Simulation summary

| Formula | Space group | Case | Functional | Remark | Result | measured |
|---|---|---|---|---|---|---|
| VPt4Se10 | C2/m | - | MVS | - | magnetic moment 0.10 μB/atom | - |
| tetragonal rutile SnO2 | - | - | RPA@r2SCAN | - | formation energy -1.93 eV/atom | formation enthalpy -577.6 kJ/mol (298 K) |
| Al4W5 | P-3m1 | - | PET-OMAD-S (machine-learned potential) | - | lowest optical phonon at the zone centre (negative if imaginary) 37.21 cm⁻¹ | - |
| HfZr2Pt4As4 | I-42m | - | HSEsol | - | theoretical band gap 0.86 eV | - |
| Li3VS3Te | R3m | - | PBEsol | - | elastic constant C13 9.17 GPa; elastic constant C33 12.53 GPa; elastic constant C44 8.75 GPa; Poisson's ratio (Hill average) 0.314; longitudinal speed of sound in a polycrystal 2.795 km/s; transverse speed of sound in a polycrystal 1.454 km/s | - |
| Cs2NaZnF6 | Fm-3m | (111) plane strained biaxially by +0.5% | PBEsol | - | volume 16.5 Å³/atom | - |
| Ge2Zn2SeTe3 | P3m1 | - | HSE12s | - | theoretical smallest direct gap 0.489 eV | - |
| ErAuZn4 | F-43m | - | PET-OMat-S (machine-learned potential) | without LO-TO splitting | highest zone-center phonon 240 cm-1 | - |
| CsUAuSe3 | Cmcm | - | PET-OMat-S (machine-learned potential) | - | formation energy -1.03 eV/atom | - |
| W2MoSe4Te2 | P3m1 | +1.5% biaxial (0001) strain at constant perpendicular cell length | HSE06+D3 | - | theoretical smallest direct gap 1.174 eV; energy relative to the unstrained cell 6.409 meV/atom; mean in-plane stress, positive in tension 3.078 GPa | - |
| wurtzite-stannite Cu2CdGeS4 | - | - | sX-LDA | - | theoretical band gap 1.82 eV | band gap 2.05 eV (orthorhombic) |
| CaYPd2Sn2 | P-3m1 | - | PET-MAD-S 1.6 (machine-learned potential) | without LO-TO splitting | highest zone-center phonon 207 cm-1 | - |
| MgTa2B6 | P6/mmm | - | PBEsol | - | theoretical band gap 0.00 eV | - |
| TiMoS2Se2 | P3m1 | +1.5% [11-20] uniaxial strain | r2SCAN+D3(BJ) | - | volume 20.0 Å³/atom | - |
| TaAg3 | Pm-3m | - | r²SCAN | - | density of states within about 0.2 eV of the Fermi level 1.712 states/eV per atom; mean Fermi velocity 2.315 10⁵ m/s | - |
| C5H8Cl8Nb2O5 | P2_1/c | - | PET-OMat-S+D3(BJ) (machine-learned potential) | - | bulk modulus 9 GPa | - |
| wurtzite GeC | P6_3mc | (0001) plane strained biaxially by -2.25% | HSE06@PBE | - | theoretical smallest direct gap 4.704 eV | - |
| AmO2 | Fm-3m | - | HSE06 | doubtful | density of states within about 0.2 eV of the Fermi level 0.458 states/eV per atom; spin polarisation near the Fermi level 100 % | - |
| Cu2In2S3Te | C2 | at a pressure of 4 GPa | HSE06 | - | theoretical smallest direct gap 1.314 eV | - |
| ferroelectric LiNbO3 | R3c | +6.75% shear strain between [0001] and [11-20] | HSE06 | - | theoretical band gap 5.04 eV | unstrained LiNbO3 (R3c): band gap 3.88 eV (UV absorption edge) |
| Sr2AuAsO6 | C2/m | +1.5% biaxial strain in the (010) plane, other dimensions held | LMBJ | - | electron effective mass 2.70 m_e | - |
| Fe7Mo6 | R-3m | - | LDA | - | density of states within about 0.4 eV of the Fermi level 1.308 states/eV per atom; spin polarisation near the Fermi level -5.19 %; largest spin moment on one atom 0.664 μB | - |
| Si2H2Cl4 | P21/c | +1% uniaxial strain along [001] | HSE06 | - | theoretical smallest direct gap 5.804 eV | - |
| Sr3CaZr4O12 | P-42m | - | r²SCAN | - | electron effective mass 0.75 m_e | - |
| BaSrRhGe | R3m | (0001) plane strained biaxially by -1% | r²SCAN | - | theoretical band gap 0.00 eV | - |
| Ta2W4Mo | R-3m | - | EAM (force field) | - | elastic constant C44 114.7 GPa; Poisson's ratio (Hill average) 0.299; longitudinal speed of sound in a polycrystal 4.933 km/s; transverse speed of sound in a polycrystal 2.644 km/s; elastic Debye temperature 346.2 K | - |
| Ta4VW | P4mm | - | r²SCAN | - | volume 16.9 Å³/atom | - |
| C6H4F8N2O6 | P-1 | (100) plane strained biaxially by +0.8% | HSE06+D3 | - | theoretical smallest direct gap 6.397 eV; energy relative to the unstrained cell -0.262 meV/atom; mean in-plane stress, positive in tension 0.227 GPa | - |
| tetragonal TaRu | - | (100) plane strained biaxially by -0.5% | r²SCAN | - | reflectance at 589 nm 49.07 %; refractive index at 589 nm 3.916; extinction coefficient at 589 nm 2.567; refractive index at 193 nm 1.544; extinction coefficient at 193 nm 3.355 | - |
| Ga5Al3Se5S3 | P3m1 | at a pressure of 4.5 GPa | LDA | - | electron effective mass 0.44 m_e | - |
| Mg4Rh2NiAu | R-3m | - | PBEsol | - | density of states within about 0.2 eV of the Fermi level 0.235 states/eV per atom | - |
| LuHBrI | P-3m1 | P-3m1 configuration, 15% heteroatomic pairs | r2SCAN+D3(BJ) | - | energy relative to the P-3m1 order with 10% unlike pairs 0.657 meV/atom | - |